{"formula": "Mg₂Ga₂O₅", "sg": "C2/m", "xc": "r²SCAN", "electron density-of-states effective mass [m₀]": 0.33, "smallest principal value of the conduction-band effective mass tensor [m₀]": 0.30, "electron effective mass in the heaviest direction [m₀]": 0.36, "interband spacing to the next-higher band at the electron band edge [eV]": 2.21, "density of states effective mass of holes mdh [m₀]": 11.45, "smallest principal effective mass of holes [m₀]": 2.94}
{"formula": "TiNbSbO₆", "sg": "P2₁/c", "xc": "r2SCAN with independent particles and HSE06's gap, at 589 nm", "optical birefringence at λ = 589 nm (provided ħω is below the direct bandgap)": 0.234, "sub-direct-gap refractive index n(589 nm)": 2.64}
{"formula": "NiP₈", "sg": "Cm", "xc": "r2SCAN+rVV10", "mass per unit volume [g/cm³]": 3.24, "cohesive energy per atom [eV per atom]": 3.80, "DOS(EF) [per eV per atom]": 0.02}
{"formula": "HfPd2", "sg": "I4/mmm", "xc": "r²SCAN", "ΔHf [eV per atom]": -0.83}
{"formula": "TlIn5S8", "sg": "C2/m", "xc": "HSE06", "calculated band gap [eV]": 2.63}
{"formula": "SC16 copper monochloride", "xc": "r2SCAN+rVV10", "magnetization M [μB per atom]": 0.00}
{"formula": "copper vanadium selenide (Cu₃VSe₄)", "sg": "P-43m", "xc": "HSE06", "calculated smallest valence-to-conduction band separation at the same k-point [eV]": 2.01}
{"formula": "KNO3", "sg": "R3m", "xc": "r²SCAN", "mass per unit volume [g/cm³]": 2.17, "ΔE vs. competing phases [meV atom⁻¹]": -143, "expt.": "KNO3 (α, Pnma): density = 2.11 g/cm³ (289 K)"}
{"formula": "SiHBr", "sg": "P2₁/m", "xc": "the Bethe-Salpeter equation (on r2SCAN's bands)", "S1 exciton binding energy (BSE) [eV]": 0.785, "first bright exciton energy above S1 [meV]": 0.000, "first bright exciton's total oscillator strength [per nm³]": 0.92, "first bright exciton's oscillator strength in its most strongly absorbed polarisation [per nm³]": 2.8, "singlet–triplet exchange splitting of the lowest exciton [meV]": 201.3}
{"formula": "PdSi₃P₄", "sg": "I-42m", "xc": "derived from perturbation theory for the dielectric response (r2SCAN)", "greatest of the three principal refractive indices": 4.17, "mean Born effective charge Z* of palladium [e]": -2.83}
{"formula": "Sn3BrF5", "sg": "P21/c", "xc": "r2SCAN with independent particles and HSE06's gap", "absorption coefficient at 589 nm [per μm]": 0.00}
{"formula": "LiHg₂AsI₂", "sg": "I-42d", "xc": "r2SCAN+rVV10", "electron effective mass m* [m₀]": 0.17}
{"formula": "Nd₃AgSiSe₇", "sg": "P6₃", "xc": "HSE06", "remark": "4f levels left out", "calculated band gap [eV]": 2.16}
{"formula": "CsSb₃Te₂", "sg": "Cm", "xc": "an independent-particle absorption spectrum (r2SCAN+rVV10, shifted to HSE06's gap)", "birefringence at 589 nm": 2.303, "refractive index at 589 nm": 5.35, "calculated offset of the absorption edge above Eg [eV]": 0.27}
{"formula": "lutetium carbodiimide (Lu₂(CN₂)₃)", "sg": "C2/m", "xc": "r²SCAN", "εs": 8.2}
{"formula": "UFe₂SiC", "sg": "Cmcm", "case": "wavelength: 450, thickness: 10", "xc": "PBEsol, from the optical spectrum", "intraband plasma energy ħω_p [eV]": 2.26}
{"formula": "La₃ZrSb₅", "sg": "P6₃/mcm", "xc": "r2SCAN+rVV10", "ΔHf [eV per atom]": -1.25}
{"formula": "AgAuI₂Cl₂", "sg": "C2/c", "xc": "r2SCAN+D4", "ΔHf [eV per atom]": -0.36}
{"formula": "ThGa₂", "sg": "I4₁/amd", "xc": "r²SCAN", "volume [Å³ per atom]": 22.2, "expt.": "volume = 21.95 Å³/atom (diffraction)"}
{"formula": "YPdSn", "sg": "F-43m", "xc": "a learned potential, quasi-harmonic to first order, on a structure that the potential relaxed and DFT didn't", "orientationally averaged coefficient of linear thermal expansion α at room temperature from a machine-learned interatomic potential [10⁻⁶/K]": 11.1, "mean αL (ML potential, 300–1000 K) [10⁻⁶/K]": 11.4, "thermodynamic Grüneisen parameter at room temperature computed with a machine-learned interatomic potential": 1.80, "αV KT (300 K, ML potential) [MPa/K]": 3.08, "linear thermal expansion coefficient along the a axis at room temperature from a machine-learning potential [10⁻⁶/K]": 11.1, "b-axis CTE at room temperature (ML potential) [10⁻⁶/K]": 11.1}
{"formula": "Li₂CuAs", "sg": "F-43m", "xc": "r2SCAN+rVV10", "lowest zone-centre optical mode frequency [cm^-1]": 140, "frequency of the highest optical mode at the Γ point (LO–TO splitting included) [cm^-1]": 407, "mean polar phonon frequency [cm^-1]": 183}
{"formula": "Ba₂Au", "sg": "R-3m", "xc": "linear response in PBEsol", "electron-phonon coupling constant λ": 0.34}
{"formula": "La₂AgSBr₅", "sg": "Cm", "xc": "r²SCAN", "ΔE vs. competing phases [meV atom⁻¹]": 38}
{"formula": "Li₂CuSi", "sg": "P6₃/mmc", "xc": "PBE", "volume [Å³ per atom]": 14.9}